pyrite-type TiO2 (No. 205)
functional: GFN1-xTB (tight binding)
remark: without LO-TO splitting
highest Γ-point phonon frequency: 575 cm^-1
observed: TiO2 (rutile, P42/mnm): highest zone-centre phonon = 24.78 THz (B2g mode, Raman scattering)

ordered In0.75Ga0.25S (No. 160), lattice fixed to that of In3GaSe4
functional: r2SCAN+D3(BJ)
remark: without LO-TO splitting
highest Γ-point phonon frequency: 284 cm^-1

Tl2SnMg2Te4 (No. 12)
functional: PET-OMAD-S (machine-learned potential)
remark: without LO-TO splitting
highest Γ-point phonon frequency: 273 cm^-1

InGaAsSb (No. 25)
functional: CHGNet 0.3.0 (machine-learned potential)
remark: without LO-TO splitting
highest Γ-point phonon frequency: 165 cm^-1

YRuSi (P4/nmm), on the lattice of YFeSi
functional: r2SCAN
remark: without LO-TO splitting
highest Γ-point phonon frequency: 391 cm^-1

LaCo2Sn2B (No. 123)
functional: r2SCAN
remark: without LO-TO splitting
highest Γ-point phonon frequency: 474 cm^-1

MoPt2 (No. 71), (100) in-plane biaxial strain of -0.8%
functional: MEAM (force field)
remark: without LO-TO splitting
highest Γ-point phonon frequency: 227 cm^-1

PtNiCuAl3 (No. 156)
functional: MACE-MPA-0 (machine-learned potential)
remark: without LO-TO splitting
highest Γ-point phonon frequency: 316 cm^-1

ordered YTe0.5S0.5 (No. 166)
functional: HSE06
remark: without LO-TO splitting
highest Γ-point phonon frequency: 315 cm^-1

Ni2Ga2Al (P-3m1), +1% biaxial strain in the (0001) plane, other dimensions held
functional: r2SCAN
remark: without LO-TO splitting
highest Γ-point phonon frequency: 345 cm^-1

TiIr (No. 65)
functional: r2SCAN
remark: without LO-TO splitting
highest Γ-point phonon frequency: 306 cm^-1

HfSn2Se6 (No. 148), P = 2 GPa
functional: r2SCAN+D3(BJ)
remark: without LO-TO splitting
highest Γ-point phonon frequency: 244 cm^-1

In4AlPSb4 (No. 160)
functional: PET-OMat-S (machine-learned potential)
remark: without LO-TO splitting
highest Γ-point phonon frequency: 299 cm^-1

VCu2 (Immm)
functional: MACE-MPA-0 (machine-learned potential)
remark: without LO-TO splitting
highest Γ-point phonon frequency: 227 cm^-1

Sc3PS2 (No. 71)
functional: PBEsol
remark: without LO-TO splitting
highest Γ-point phonon frequency: 365 cm^-1

Na2TeBr4I2 (No. 12)
functional: PET-OMAD-S+D3(BJ) (machine-learned potential)
remark: without LO-TO splitting
highest Γ-point phonon frequency: 199 cm^-1

Ru3Zn (No. 187), (10-10) in-plane biaxial strain of -1%
functional: r2SCAN
remark: doubtful: differences from other cells or methods may come from unequal k-meshes, smearings or other settings; without LO-TO splitting
highest Γ-point phonon frequency: 291 cm^-1

ZnO (R3m)
functional: PBEsol
remark: without LO-TO splitting
highest Γ-point phonon frequency: 538 cm^-1
observed: ZnO (P63mc): highest zone-centre phonon = 551.7 cm⁻¹ (single crystal, 10 K, inelastic neutron scattering)

Ti2FeIr2PdAl2 (P-4m2), -1% biaxial strain in the (001) plane
functional: r2SCAN
remark: without LO-TO splitting
highest Γ-point phonon frequency: 350 cm^-1

Hf2V2CN3 (No. 123)
functional: SevenNet-0 (machine-learned potential)
remark: without LO-TO splitting
highest Γ-point phonon frequency: 533 cm^-1

tetragonal HfO2
functional: r2SCAN
remark: without LO-TO splitting
highest Γ-point phonon frequency: 688 cm^-1
observed: HfO2 (P21/c): highest zone-centre phonon = 773 cm⁻¹ (Raman scattering)

CaGeO3 (No. 221), lattice fixed to that of CaSiO3
functional: r2SCAN
remark: without LO-TO splitting
highest Γ-point phonon frequency: 937 cm^-1

Na3ZnF6 (No. 146)
functional: r2SCAN
remark: without LO-TO splitting
highest Γ-point phonon frequency: 453 cm^-1

Sc2FeRuIn2 (No. 38), ε = +3.6% along [100], all other strain components zero
functional: HSE06
remark: without LO-TO splitting
highest Γ-point phonon frequency: 282 cm^-1